First-principles data

| formula | symmetry | system | functional | remark | result | measured |
|---|---|---|---|---|---|---|
| Ti2PtCuAl2 | P-6m2 | -0.8% uniaxial strain along [1-100] | HSE | - | density of states within about 0.2 eV of the Fermi energy 0.565 states/eV per atom; strain energy per atom 0.677 meV per atom; uniaxial stress (tension positive) -1.773 GPa | - |
| C14H9I | Pnma | at 3 GPa | vdW-DF2 | - | atomic volume 10.3 A^3/atom | C14H9I (Pnma) at ambient pressure: volume = 11.48 Å³/atom (293 K, diffraction) |
| wurtzite aluminum nitride | P63mc | - | HLE17 | - | electron effective mass 0.33 m_e | - |
| Np2Rh2Sn | P4/mbm | +3% uniaxial strain along [001] | HSE | - | density of states within about 0.2 eV of the Fermi energy 0.512 states/eV per atom; spin polarization ratio near the Fermi energy 29.30 %; highest spin moment of any atom 3.464 μ_B | - |
| Mg4Sn3 | Immm | at 1.5 GPa | LDA | - | density of states within about 0.2 eV of the Fermi energy 0.367 states/eV per atom | - |
| Fe7Ni2 | P-3m1 | +3.6% biaxial strain in the (0001) plane, other dimensions held | HISS | doubtful: the cells may be in different spin or electronic states, so their differences needn't come from the stated change | density of states within about 0.2 eV of the Fermi energy 0.258 states/eV per atom; spin polarization ratio near the Fermi energy -20.46 %; highest spin moment of any atom 3.236 μ_B | - |
| wurtzite indium antimonide | - | +2.4% uniaxial strain along [0001], other dimensions held | HSE12s | - | theoretical band gap Eg 0.20 eV | unstrained InSb (F-43m): band gap = 0.16 eV |
| BaRhWO6 | P312 | - | optPBE-vdW | - | atomic volume 15.5 A^3/atom | - |
| ZnWSe4 | P2/c | - | r²SCAN | doubtful: it includes the strain energy of another functional's geometry | ΔEf -0.27 eV per atom | - |
| C7H10O5 | P1 | - | r2SCAN+D3(BJ) | - | unit-cell edge length b 5.350 angstrom; density 1.566 g/cm³; mean nearest-neighbour (NN) spacing 1.116 angstrom; shortest bond length from C to its first coordination sphere 1.089 angstrom; longest C–X distance (X = first-shell neighbor) 1.503 angstrom | - |
| Ti4CrMoPt2 | P4/mmm | on the lattice of Ti4CrMoCo2 | GGA-PBEsol | - | theoretical band gap Eg 0.00 eV | - |
| Rb2CuBrCl2I | Amm2 | - | r²SCAN | not the ground state | atomic volume 36.1 A^3/atom | - |